DFT results

BaCaHf2O6 in I4mm, tetragonal | PW91 (remark: doubtful) | hole mass (harmonic mean over directions): 1.440 m_e
KFeSe2 in C2/c, monoclinic, (001) biaxial strain, ε = -3% | DFT-PBE (remark: not the ground state) | volume: 26.5 Å³/atom
Na4AgAlSn2 in C2/m | DFT (LDA) (remark: doubtful) | density of states within about 0.2 eV of the Fermi level: 0.153 states/eV per atom
ErCo3Si2 in Imma, orthorhombic | DFT-PBE | lattice constant a: 6.869 Å | lattice constant b: 9.001 Å | lattice constant c: 5.216 Å
AgNaO in P4/mmm, tetragonal, under 2.5 GPa | DFT-PBEsol | lattice constant a: 3.301 Å | lattice constant c: 4.044 Å | density: 5.535 g/cm³ | mean distance to the nearest neighbour: 2.126 Å | mean distance from the Na site to its 4 nearest neighbours: 2.334 Å
NaTaS3 in R3c, rhombohedral | DFT-PBEsol | volume: 20.8 Å³/atom
MoReSe4, two-dimensional crystal | RPBE | density of states within about 0.2 eV of the Fermi level: 0.523 states/eV per atom
Ba2OSe in P3m1 | DFT-PBE (remark: doubtful) | hole mass (harmonic mean over directions): 2.269 m_e
Ga3AlP2As2 in Fmm2 | GFN1-xTB (tight binding) | energy relative to the Pmm2 order: -7.770 meV/atom
stannite-type copper cadmium tin selenide, (001) biaxial strain, ε = -1.6% | DFT-PBEsol | lattice constant a: 5.711 Å | lattice constant c: 11.64 Å | density: 5.895 g/cm³ | mean distance to the nearest neighbour: 2.438 Å | shortest distance from Cu to its first shell of neighbours: 2.382 Å | longest distance from Cu to its first shell of neighbours: 2.382 Å; vs experimental value: unstrained Cu2CdSnSe4 (tetragonal, I-42m): a = 5.814 Å, density 5.77 g/cm³ (calculated from lattice parameters, X-ray)
Hf4W2BN in P-3m1, trigonal | revPBE (remark: doubtful: it includes the strain energy of another functional's geometry) | formation energy: -0.23 eV/atom
rock-salt lanthanum mononitride | PBE+D3 | volume: 18.5 Å³/atom; vs experimental value: volume 18.50 Å³/atom (diffraction)